DFT results

When sodium bismuth sulfide (No. 166) (R-3m starting geometry) is calculated with DFT-PBEsol, the static εr is 38.2.

We ran DFT-r2SCAN on K3NbSe2Te2 (No. 42) and found that its conduction-band effective mass is 1.03 mₑ.

We ran PET-OMat-S (machine-learned potential) on NiCo4 (No. 139) and found that its E_f is 0.01 eV per atom.

We ran MACE-MPA-0 (machine-learned potential) on Mn2Sn (No. 189) and found that its E_f is 0.18 eV per atom.

When delafossite PtCoO2 (-3% uniaxial strain parallel to [1-100]) is calculated with DFT-HSE06, the average volume per atom is 10.0 Å^3/atom.

We ran PBEsol+DMFT on Ni4BiSn2Sb (No. 139) and found that its theoretical VBM–CBM gap is 0.00 eV.

We ran DFT-PBEsol on YMn3In9 (No. 12) and found that its average volume per atom is 20.7 Å^3/atom.

When hexagonal perovskite barium nickelate ((11-20) plane strained biaxially by +2%) is calculated with DFT-r2SCAN, the mh* (harmonic average over directions) is 2.033 mₑ, the strain-induced change in total energy is 6.665 meV atom⁻¹ and the ⟨σ∥⟩ (tension positive) is 4.213 GPa.

We ran HISS on Ca2NiN2 (No. 12) and found that its average volume per atom is 15.2 Å^3/atom. Experimentally, Ca2NiN2 (I4/mmm) has a volume of 15.56 Å³/atom (297 K, diffraction).

We ran PBEsol+DMFT on manganese monoboride (No. 63) ((010) plane strained biaxially by +1.6%) and found that its theoretical VBM–CBM gap is 0.00 eV. Experimentally, unstrained MnB (Pnma) has a band gap of 0 eV (a metal, no gap).

When Pt3Pd2In (Fddd) (-1% biaxial strain in the (001) plane) is calculated with DFT-r2SCAN, the average volume per atom is 15.7 Å^3/atom.

We ran PET-OMAD-S (machine-learned potential) on Pb2W2N5 (No. 12) and found that its lowest optical-branch frequency at the BZ center (negative for an imaginary mode) is 48.95 cm-1.

We ran DFT-HSE06 on ZrMo4Se10 (P-3m1) and found that its theoretical VBM–CBM gap is 0.00 eV.

When CaSnAs2O8 (No. 12) is calculated with DFT-PBEsol, the Debye temperature (elastic) is 405.6 K.

When La2PdCuSb2O2 (No. 115) is calculated with MACE-MPA-0 (machine-learned potential), the lowest optical-branch frequency at the BZ center (negative for an imaginary mode) is 56.09 cm-1.

When PuAl3 (No. 221) is calculated with DFT (LDA) (remark: not the ground state), the density of states N(E) averaged over approximately EF ± 0.2 eV is 1.957 states/eV per atom, the average band velocity magnitude at EF is 1.442 10⁵ m/s, the spin polarization near EF is 71.79 % and the highest spin moment of any atom is 4.689 Bohr magnetons.